Computed values

CuCl2, sheet | HSEsol | maximum local spin moment 0.603 μB
La$_{4}$RhNi$_{6}$Sb$_{6}$ (Im-3m, #229) | PBE | maximum local spin moment 0.000 μB
CuMn$_{2}$BiSe$_{4}$ (Cm, #8), -2% uniaxial strain along [010] | PBEsol | maximum local spin moment 3.857 μB | energy relative to the unstrained structure 1.312 meV/atom | longitudinal stress in uniaxial tension (+) or compression (−) -0.853 GPa
VO (R-3m, #166), -0.5% uniaxial strain along [0001] | mBJ | maximum local spin moment 2.446 μB
Li$_{2}$Cr$_{3}$TeO$_{8}$ (R-3m, #166) | PBE | maximum local spin moment 2.937 μB
In$_{3}$Mn$_{2}$CoO$_{9}$ (Cmc2$_{1}$, #36) | r2SCAN | maximum local spin moment 3.650 μB
wolframite NiWO$_{4}$, spins alternating (100) planes | vdW-DF | maximum local spin moment 1.546 μB | ΔE relative to the ferromagnetic (FM) start -25.61 meV per Ni atom; vs expt.: NiWO4 (P2/c): ordered moment = 2.25 μB (single crystal, for Ni, single-crystal neutron diffraction)
RbFeSe$_{2}$O$_{8}$ (P321, #150) | PBE+U | maximum local spin moment 4.340 μB